{"formula": "Mn-Ni-Ga compound Mn4Ni7Ga4", "sg": "P-43m, #215", "xc": "r2SCAN meta-GGA", "total magnetic moment per atom [Bohr magnetons per atom]": 1.23}
{"formula": "silver cobalt fluoride (AgCoF8)", "sg": "C2/m, #12", "xc": "r²SCAN+U", "formation energy [eV/atom]": -1.29}
{"formula": "calcium cadmium selenide (CaCdSe2)", "sg": "R-3m, #166", "xc": "r²SCANh", "V/N [Å³ per atom]": 24.5}
{"formula": "MnGeO4", "sg": "P2_1/c, #14", "xc": "r²SCAN+U", "ρ_calc [g/cc]": 5.69, "formation energy ΔEcp relative to the most competing phases [meV atom⁻¹]": 0}
{"formula": "LiMn4AsTe3", "sg": "Pmmn, #59", "xc": "r²SCAN+rVV10", "ρ_calc [g/cc]": 4.93, "formation energy ΔEcp relative to the most competing phases [meV atom⁻¹]": 83, "atomisation energy per atom [eV/atom]": 3.44, "density of states at the Fermi level [per eV per atom]": 0.37}
{"formula": "thulium protactinium oxide (TmPaO4)", "sg": "P4/mmm, #123", "xc": "r2SCAN meta-GGA", "remark": "4f moments left out", "total magnetic moment per atom [Bohr magnetons per atom]": 0.00}
{"formula": "magnesium zirconium hydride (MgZr3H8)", "sg": "Pm-3m, #221", "xc": "r2SCAN meta-GGA", "V/N [Å³ per atom]": 9.0}
{"formula": "FeRh5", "sg": "P-3m1", "xc": "r2SCAN meta-GGA", "ρ_calc [g/cc]": 11.65, "atomisation energy per atom [eV/atom]": 5.33, "density of states at the Fermi level [per eV per atom]": 1.134}
{"formula": "KAgF4", "sg": "I4/mcm", "xc": "r2SCAN meta-GGA", "ρ_calc [g/cc]": 3.76, "atomisation energy per atom [eV/atom]": 3.13, "observed": "density = 3.81 g/cm³ (KBrF4 type, powder, X-ray density)"}
{"formula": "LuOCl", "sg": "P4/nmm, #129", "xc": "optB86b-vdW", "ρ_calc [g/cc]": 7.87, "formation energy ΔEcp relative to the most competing phases [meV atom⁻¹]": 49}
{"formula": "Cl2O", "sg": "I41/amd", "xc": "HSE06 hybrid DFT", "calculated bandgap energy [eV]": 2.76}
{"formula": "sodium gallium molybdenum oxide (NaGaMo2O8)", "sg": "P-3m1, #164", "xc": "r2SCAN meta-GGA", "V/N [Å³ per atom]": 14.4}
{"formula": "rock-salt LaS", "sg": "Fm-3m", "case": "compare: elements", "xc": "RPBE", "V0 (RPBE) [Å³ per atom]": 26.06, "formation energy computed using the RPBE functional [eV/atom]": -2.075, "observed": "volume = 25.08 Å³/atom (diffraction), formation enthalpy = -456 kJ/mol (298 K)"}
{"formula": "SnGeO3", "sg": "R-3, #148", "xc": "r2SCAN meta-GGA", "ρ_calc [g/cc]": 5.15, "formation energy ΔEcp relative to the most competing phases [meV atom⁻¹]": 1, "atomisation energy per atom [eV/atom]": 4.80}
{"formula": "SrPtGeSb2", "sg": "I4mm, #107", "xc": "PBEsol with the coupling to phonons", "γ [mJ/(mol K²)]": 8.47}
{"formula": "calcium copper oxide (Ca2CuO3)", "sg": "Immm, #71", "xc": "r²SCAN linear response", "spin-wave bandwidth (linear response) [meV]": 486, "Weiss constant θ from linear-response Jij [K]": -376, "spin-wave velocity (linear response) [km/s]": 276.3, "mean-field T_N from linear-response exchange constants [K]": 490}